First-principles data

[DFT (r2SCAN)] LaFe2Ge2 [I4/mmm]: bulk modulus B = 98 GPa
[DFT-PBE] orthorhombic TiRhAs [Pnma]: theoretical energy band gap = 0.00 eV
[r²SCAN+rVV10] orthorhombic AgCuS [Cmcm]: density = 6.09 g cm⁻³, decomposition energy (negative if stable) = 46 meV atom⁻¹, E_coh per atom = 3.61 eV atom⁻¹; vs experiment: density 6.26 g/cm³ (stromeyerite)
[r²SCAN+U] orthorhombic Rb3Co2O5 [Ama2]: cell volume per atom = 19.9 A^3/atom
[a constant relaxation time in r²SCAN with spin-orbit coupling] rhombohedral Ba4HfTi3O12 [R3m], temperature: 300, doping: 20: thermopower at 300 K for electron doping of 10²⁰ cm⁻³ within the constant scattering time approximation = -244 μV K⁻¹, thermopower at 300 K for hole doping of 10²⁰ cm⁻³ within the constant scattering time approximation = 350 μV K⁻¹
[DFT (r2SCAN)] tetragonal Ce3Ta2N6 [I4/mmm]: shear modulus = 87 GPa, elastic modulus (E) = 224 GPa
[r²SCAN+U] orthorhombic CaTi2O4 [Cmcm]: cell volume per atom = 11.1 A^3/atom; vs experiment: volume 10.87 Å³/atom (diffraction)
[hybrid DFT (HSE06)] trigonal Sn2Ge5Te2I10 [P-3m1]: theoretical energy band gap = 0.70 eV
[hybrid DFT (HSE06)] T′-La2PdO4: theoretical min. direct gap = 1.45 eV, density = 7.22 g cm⁻³, decomposition energy (negative if stable) = 41 meV atom⁻¹; vs experiment: density 7.177 g/cm³ (powder, X-ray)
[PBE+U] monoclinic Cd2Mn3O8 [C2/m]: theoretical min. direct gap = 1.18 eV
[DFT (r2SCAN)] monoclinic Np2Pu3Nb2O12 [C2/m]: magnetic moment per atom = 0.13 μB per atom
[DFT (r2SCAN)] Ba2CoSbO6 [P4mm]: cell volume per atom = 13.4 A^3/atom
[hybrid DFT (HSE06)] ScVAs2Te2 [Imm2]: theoretical energy band gap = 0.00 eV
[DFT (r2SCAN)] tetragonal BaO2, spin polarization neglected: density = 5.65 g cm⁻³, E_coh per atom = 4.66 eV atom⁻¹; vs experiment: BaO2 (tetragonal, I4/mmm): density 5.43 g/cm³
[DFT (r2SCAN)] tetragonal YSc2ZrN4 [I4/mmm]: magnetic moment per atom = 0.00 μB per atom
[PBEsol+DMFT at 600 K with a fixed double counting, paramagnetic] tetragonal CrFeNi2 [P4_2/mmc], double counting: fixed, kelvin: 600: DMFT gap in the paramagnetic phase = 0.0 eV, DMFT mass renormalization = 2.9, Sommerfeld coefficient γ per formula unit from DMFT = 43.8 mJ/(mol K²), long-time μ_loc (DMFT) = 1.7 μ_B, DMFT instantaneous local magnetic moment = 2.66 μ_B